Crystal; Space group; System; observed; Method; Calculated band gap [eV]
trigonal HfTi₂Ir₉; P3̄m1; -; -; DFT (LDA); 0.00
trigonal Sc₂GaN₃; P3̄m1; -; -; DFT-r2SCAN; 1.18
rhombohedral CsK₂InCl₆; R3; +1% biaxial strain parallel to (0001); -; B3PW91; 5.42
tetragonal Na₂Mg₂AsBi; P4mm; -; -; DFT-PBEsol; 0.26
CuBC4N4; P-43m; +1.2% biaxial strain in the (111) plane; -; DFT-PBEsol; 3.28
tetragonal tin diselenide; I4/mcm; -; SnSe2 (P-3m1): band gap = 1.31 eV (indirect absorption edge at 5-300 K); DFT-HSE06; 0.00
trigonal SrCa₂Se₃; P3̄m1; with the lattice vectors of SrCa₂S₃; -; PBEsol+SOC; 1.56
tetragonal Cd₂Zn₃Te₅; I4̄m2; -; "Cd0.4Zn0.6Te (alloy, zinc blende, F-43m): optical gap = 1.7 eV (film, direct; thermally evaporated, annealed at 400 C in Ar, UV-VIS-NIR spectroscopy)"; B3PW91; 2.08
Sn3O4; P21/c; +3.6% biaxial strain in the (100) plane; Sn3O4 (P21/c): band gap = 2.61 eV (nanostructure, diffuse reflectance); DFT-HSE06; 2.71
cubic antiperovskite Sr₃SnO; -; -; -; SOGGA11-X; 1.46
orthorhombic SrVNO₂; Ima2; -; -; DD-RSH-CAM+SOC; 3.63
monoclinic In₂GaAsPSb; Cm; -; -; SOGGA; 0.00
cubic Rb₂LiYI₆; Fm3̄m; -; -; DFT-HSE06; 4.03
tetragonal RbMgAs; P4/nmm; -; -; DFT-PBEsol; 1.07
tetragonal Mg₆NiPtPd₄; I4/mmm; -; -; r2SCAN+rVV10; 0.00
tetragonal ZrNb₂Al₂; P4/mbm; -; -; DFT-PBEsol; 0.00